Simulation summary

Q: What does MS0 give for Mo5Ta (No. 164) (remark: doubtful: it includes the strain energy of another functional's geometry)?
A: The formation enthalpy is -0.1 eV/atom.

Task: estimate the HSEsol result for In2Au3Sb(010) (No. 63) (t_film = 7.4 Å).
Answer: work function φ 4.3 eV

Q: What does HSE06 give for a neutral O interstitial in HfNbTi2O8 (C222) (36-atom cell)?
A: The density of states N(E) averaged over approximately EF ± 0.4 eV is 0.071 states/eV per atom, the spin polarization ratio near the Fermi energy is 74.72 %, the cell spin magnetic moment is 1 μ_B and the maximum spin magnetic moment on a single atom is 0.303 μ_B.

Task: estimate the LDA result for a neutral molybdenum vacancy (site 4 of 4) in ordered MoS0.5Se1.5 (No. 25) (48-atom cell, chemical potentials of the pure elements) (remark: doubtful: it includes the strain energy of another functional's geometry).
Answer: defect formation energy 6.2 eV

Q: What does HSE06 give for CrSnAgSe3(010) (No. 63) (t_film = 21.5 Å)?
A: The net spin moment is 0.5 μB/atom.

Q: What does PBEsol give for Al6Cu2CoIr (No. 156)?
A: The bulk modulus B0 is 137 GPa.

Q: What does PET-MAD-S 1.6 (machine-learned potential) give for GaInSc3N5(010) (No. 44) (t_film = 9.0 Å)?
A: The surface energy γ is 1.2 J/m².

Q: What does MVS give for a sheet of GeSe (R-3m) (2 layers)?
A: The electron affinity is 3.7 eV.
When GeSe (Pnma) is measured, the electron affinity is 4.27 eV (ionisation energy less the band gap).

Q: What does HSE06 give for a neutral tungsten vacancy (site 2 of 2) in W2TaTi2N5 (No. 156) (40-atom cell, chemical potentials of the pure elements) (remark: doubtful: it includes the strain energy of another functional's geometry)?
A: The defect formation energy is 0.2 eV.

Q: What does LDA give for Ag substituting for Pt in PtN2O2 (R-3m) (1 in 7) (remark: doubtful)?
A: The computed maximum gap around the Fermi energy is 1.227 eV.

Task: estimate the BLYP result for ZnRh3La2 (No. 166).
Answer: density of states N(E) averaged over approximately EF ± 0.4 eV 0.468 states/eV per atom

Task: estimate the PBEsol result for InKTe2 (No. 122).
Answer: average volume per atom 39 Å3/atom
Experiment gives InKTe2 (I4/mcm) a volume of 33.78 Å³/atom (296 K, diffraction).